| compound | symmetry | case | theory | result | experiment |
|---|---|---|---|---|---|
| RbCrCl3 | I4/mcm | - | r²SCAN+U+rVV10 | mass per unit volume 3.27 g/cm^3; E_hull (compound itself excluded from the hull) -11 meV/atom; DOS at EF 0.03 per eV per atom | - |
| SnZnBr4 | P-421c | - | r²SCAN+rVV10 | cell volume per atom 28.6 Å^3/atom | - |
| TlY3N | Pm-3m | - | GGA-PBE | mass per unit volume 7.19 g/cm^3; E_hull (compound itself excluded from the hull) -97 meV/atom; cohesive energy 4.94 eV atom⁻¹; DOS at EF 0.40 per eV per atom | - |
| TaMnO4 | Pc | - | GGA-PBE | calculated bandgap 0.39 eV | - |
| Re2Os5B4 | R-3m | - | r²SCAN | cell volume per atom 11.4 Å^3/atom | - |
| NiS3 | P1 | - | GGA-PBE | magnetic moment per atom 0.00 Bohr magnetons per atom | - |
| MnSnN2 | I-42d | - | r²SCAN | site magnetic moment (max.) 3.84 Bohr magnetons; volume magnetization μ0M 0.00 T; magnetic energy difference ΔE = E_other − EFM (lowest-energy other order) -196 meV per magnetic atom | - |
| YKP2O6 | P-31c | - | HSE | calculated bandgap 6.51 eV | - |
| tolovkite (IrSbS) | P213 | - | r²SCAN | electronic contribution to the dielectric constant from r2SCAN 14.60 | - |
| NpCoBa2O6 | Fm-3m | - | r²SCAN | site magnetic moment (max.) 2.48 Bohr magnetons; volume magnetization μ0M 0.32 T; magnetic energy difference ΔE = E_other − EFM (lowest-energy other order) 30 meV per magnetic atom | - |
| Cs9Ni8O17 | P1 | - | r²SCAN+U | mass per unit volume 4.29 g/cm^3; E_hull (compound itself excluded from the hull) 50 meV/atom | - |
| RbSnBr3 | Pna21 | - | r²SCAN+rVV10 | E_f -1.31 eV atom⁻¹ | - |
| RbNdSe2 | R-3m | - | r²SCAN+rVV10 | E_f -2.02 eV atom⁻¹ | - |
| Ca2SiB7 | Pnma | - | r²SCAN | E_f -0.46 eV atom⁻¹ | - |
| Mn3MoB4 | Pmn21 | - | r²SCAN | site magnetic moment (max.) 2.50 Bohr magnetons; volume magnetization μ0M 1.15 T; magnitude of the spin polarization at the Fermi level 19 %; magnetic energy difference ΔE = E_other − EFM (lowest-energy other order) 38 meV per magnetic atom | - |
| NpNiBaN3 | Cmcm | - | r²SCAN | site magnetic moment (max.) 1.25 Bohr magnetons; volume magnetization μ0M 0.00 T; magnitude of the spin polarization at the Fermi level 100 % | - |
| Fe2ZnF8 | C2/m | - | r²SCAN+U | magnetic moment per atom 0.00 Bohr magnetons per atom | - |
| AlRbO2 | Fd-3m | - | r²SCAN | modulus of rigidity (G) 47 GPa; Young modulus 122 GPa | - |
| TiSrLi2O4 | I4mm | - | r²SCANh | calculated smallest direct band-gap energy Eg,dir 3.69 eV; mass per unit volume 3.78 g/cm^3; E_hull (compound itself excluded from the hull) 122 meV/atom | - |
| Fe2SrO4 | Ama2 | transition: Néel | r²SCAN fit to orders, Monte Carlo | antiferromagnetic ordering temperature T_N by total-energy mapping 1117 K | - |
| Tl2Au3Te2 | R-3m | - | r²SCAN+rVV10 | magnetic moment per atom 0.00 Bohr magnetons per atom | - |
| ZnTmCsTe3 | Cmcm | - | r²SCAN | mass per unit volume 5.73 g/cm^3; E_hull (compound itself excluded from the hull) -26 meV/atom | density 5.955 g/cm³ (orthorhombic, 153 K, calculated from X-ray cell) |
| BaCO3 | P41212 | - | G₀W₀@r²SCAN, before the exciton | calculated G0W0 band gap without excitonic effects 8.03 eV | - |
| CoTl2I4 | P21 | - | r²SCAN+U | magnetic moment per atom 0.00 Bohr magnetons per atom | - |
| ScAs | F-43m | - | HSE | calculated bandgap 2.35 eV | ScAs (Fm-3m): band gap 0 eV (metallic, no gap) |
| MoN | Pm-3m | - | GGA-PBE | cell volume per atom 11.6 Å^3/atom | MoN (P63mc): volume 10.01 Å³/atom (diffraction) |
| PtSr2Ge | Cmcm | - | GGA-PBE | cell volume per atom 25.9 Å^3/atom | - |
| Co2TaHf | Fm-3m | - | r²SCAN | site magnetic moment (max.) 1.53 Bohr magnetons; volume magnetization μ0M 0.56 T; magnitude of the spin polarization at the Fermi level 76 % | - |
| FeCsSbI7 | R3m | - | GGA-PBE | magnetic moment per atom 0.00 Bohr magnetons per atom | - |
| NaFe(TeO3)2 | P21/c | - | HSE | calculated smallest direct band-gap energy Eg,dir 2.97 eV | - |
| LiYS2 | R-3m | - | GGA-PBE | E_f -1.88 eV atom⁻¹ | - |
| MoFeO4 | F-43m | - | GGA-PBE | E_f -1.71 eV atom⁻¹ | MoFeO4 (phase not stated): formation enthalpy -257 kcal/mol (298 K) |